Calculated properties

| formula | symmetry | case | experimental value | functional | remark | result |
|---|---|---|---|---|---|---|
| chalcopyrite As₂GeZn | - | - | band gap = 1.15 eV | DD-RSH-CAM | - | theoretical smallest valence-to-conduction band gap at the same k-point 1.065 eV |
| hexagonal MoP | No. 187 | - | volume = 14.35 Å³/atom (diffraction) | LDA | - | volume per atom 14 Å^3/atom |
| MgHg2Cl6 | C2/m | - | - | r²SCAN+D3(BJ) | - | cell length a 16.16 Å; b lattice parameter 3.786 Å; cell length c 7.347 Å; ρ_calc 4.776 g cm⁻³; ⟨dNN⟩ 2.581 Å; lattice angle β of the conventional cell 99.16 degrees |
| monoclinic AlLu₂O₆Sc | No. 12 | constrained to the ScIn₂AlO₆ lattice | - | revTPSS | - | theoretical smallest valence-to-conduction band gap at the same k-point 3.901 eV |
| MgLaAg2 | R-3m | - | - | r²SCAN | - | bulk elastic modulus 56 GPa |
| tetragonal BeMg₃N₂O | No. 123 | - | - | TASK | doubtful | directional harmonic mean hole mass ⟨1/mh*⟩⁻¹ 1.184 m_0 |
| trigonal CdMgO₃Zn | No. 156 | +0.75% uniaxial deformation along [11̄00] | - | DD-r²SCANH | - | theoretical band gap 2.3 eV |
| tetragonal CdPd₅ | No. 123 | - | - | LDA | - | near-Fermi-level density of states (DOS, window half-width ≈ 0.2 eV) 1.412 states/eV per atom |
| rhombohedral B₂Se₆SnTi | No. 148 | - | - | HSE | - | theoretical band gap 0.9 eV |
| monoclinic Cu₂GeO₄ | No. 15 | +1.2% uniaxial deformation along [100] | - | MACE-MPA-0+D3(BJ) (machine-learned potential) | - | volume per atom 11 Å^3/atom |
| cubic Ba₃MgO | No. 221 | (001) in-plane biaxial strain of +1% | - | GGA-PBEsol | - | volume per atom 33 Å^3/atom |
| monoclinic GeH₂S | No. 8 | - | - | rVV10 | - | cell length a 6.120 Å; b lattice parameter 3.528 Å; ρ_calc 2.332 g cm⁻³; ⟨dNN⟩ 1.601 Å; lattice angle β of the conventional cell 107.8 degrees |
| trigonal AsIn₆P₃Sb₂ | No. 156 | uniaxially strained by -1.5% along [11̄00], zero transverse strain | - | r²SCAN | - | E_strained − E_unstrained 1.865 meV atom⁻¹; applied uniaxial stress (σ > 0 for tension) -1.437 GPa |
| VCo3Se4 | P-43m | - | - | LDA | without LO-TO splitting | highest Γ-point phonon frequency 367 cm⁻¹ |
| tetragonal GePt₃ | No. 140 | - | - | SevenNet-0 (machine-learned potential) | - | volume per atom 16 Å^3/atom |
| tetragonal AgW | No. 129 | - | - | r²SCAN | - | volume per atom 17 Å^3/atom |
| hexagonal AgRbS₄Y₂ | No. 187 | - | - | HSE | - | formation energy -1.8 eV per atom |
| Ti4SnGeAs2Te4 | I-42m | at 3 GPa | - | r²SCAN+D3(BJ) | - | cell length a 5.408 Å; cell length c 16.00 Å; ρ_calc 7.403 g cm⁻³; ⟨dNN⟩ 2.759 Å; shortest bond length from Ti to its first coordination sphere 2.709 Å; first-shell Ti bond distance (max.) 3.004 Å |
| monoclinic ordered In₀.₅Al₀.₅S | No. 15 | - | - | r²SCAN | - | formation energy -1.0 eV per atom |
| monoclinic ordered Sr₀.₅Ca₀.₅O₂ | No. 13 | - | - | HSEsol | - | volume per atom 13 Å^3/atom |
| monoclinic ordered SrIrZn₁.₅Cd₀.₅ | No. 6 | - | - | MACE-MPA-0 (machine-learned potential) | - | bulk elastic modulus 53 GPa |
| trigonal Cl₆LiSrTl | No. 149 | - | - | GGA-PBEsol | - | effective mass of electrons 0.56 m_0 |
| rhombohedral Cs₃PS₃ | No. 160 | +0.75% uniaxial deformation along [11̄00] | - | TM | - | E_strained − E_unstrained 0.103 meV atom⁻¹; applied uniaxial stress (σ > 0 for tension) 0.160 GPa |
| Bi2Te5 | C2/m | - | - | rVV10 | - | volume per atom 37 Å^3/atom |
| tetragonal La₂ScY | No. 119 | - | - | r²SCAN | - | ρ_calc 5.188 g cm⁻³; ⟨dNN⟩ 3.587 Å; cell length a 5.073 Å; cell length c 10.24 Å; avg. NN distance at the Sc site (12 neighbors) 3.598 Å |
| tetragonal Cu₂S₂Sr | No. 139 | - | - | GGA-PBEsol | without LO-TO splitting | highest Γ-point phonon frequency 307 cm⁻¹ |
| LaSi2Sb | P4/mmm | - | - | r²SCAN | - | volume per atom 23 Å^3/atom |
| InGa3Al2N6 | Pmm2 | - | - | PET-OMAD-S+D3(BJ) (machine-learned potential) | - | formation energy -0.8 eV per atom |
| ScHfRuFe | F-43m | - | - | GGA-PBEsol | without LO-TO splitting | highest Γ-point phonon frequency 260 cm⁻¹ |
| Al2TaNbO8 | Immm | - | - | GGA-PBEsol | - | effective mass of electrons 0.86 m_0 |
| monoclinic F₈InPt₂ | No. 12 | +3% biaxial strain in (010), no Poisson relaxation | - | MS-B86bl | - | near-Fermi-level density of states (DOS, window half-width ≈ 0.4 eV) 0.223 states/eV per atom |
| orthorhombic Ba₄ClI₄Sb | No. 71 | - | - | r²SCAN | - | volume per atom 46 Å^3/atom |